First-principles data

DFT (PBE) gives ordered Hf0.5Zr0.5MoO4 in C222 a volume of 13.7 Å³/atom. DFT (PBE) gives Sm3NiGaS7 in P6_3 a volume of 21.3 Å³/atom. r2SCAN+D3(BJ)-ATM gives β-GaAlO3 in C2/m (biaxial ε_∥ = +3.6%, (010) plane) a volume of 10.5 Å³/atom. PET-OMAD-S+D3(BJ) (machine-learned potential) predicts that ordered AlSe0.5S0.5 in P-6m2 (biaxial ε_∥ = -1.2%, (0001) plane) has a volume of 21.4 Å³/atom. PET-OMat-S (machine-learned potential) gives Rb2CdSnBr6 in P4/mmm a volume of 37.7 Å³/atom. DFT-LDA gives wurtzite BeS in P63mc a volume of 13.9 Å³/atom. In the lab, Si3N4 (P31c) shows a volume of 10.49 Å³/atom (diffraction). DFT (PBE) gives α-silicon nitride a volume of 10.8 Å³/atom. When unstrained InP (F-43m) is measured, the volume is 25.03 Å³/atom (diffraction). PBE+D3(BJ) gives zinc-blende indium(III) phosphide (under uniaxial strain of +1.6% in the [001] direction) a volume of 25.7 Å³/atom. GFN1-xTB (tight binding) predicts that ordered Ta0.5Nb0.5MoS4 in Imm2 has a volume of 17.2 Å³/atom. CHGNet 0.3.0 (machine-learned potential) predicts that La2FeAlO6 in P4/mmm has a volume of 11.7 Å³/atom. When unstrained Ge (Fd-3m) is measured, the volume is 22.63 Å³/atom (diffraction). Tersoff (force field) predicts that 4H-germanium in P6_3/mmc (biaxial ε_∥ = +2.25%, (10-10) plane) has a volume of 23.4 Å³/atom. PET-OMAD-S (machine-learned potential) predicts that zinc-blende SnC in F-43m has a volume of 15.9 Å³/atom. DFT (PBE) gives wurtzite germanium carbide a volume of 12.2 Å³/atom. In the lab, unstrained ZnF2 (P42/mnm) shows a volume of 11.56 Å³/atom (diffraction). DFT (PBEsol) predicts that rutile zinc difluoride in P4_2/mnm (under uniaxial strain of +0.8% in the [100] direction) has a volume of 11.7 Å³/atom. PET-OMAD-S (machine-learned potential) gives MgRuP2 in R3m (at 3 GPa) a volume of 19.4 Å³/atom. MACE-MPA-0 (machine-learned potential) gives BIn2N3 in P3m1 a volume of 12.5 Å³/atom.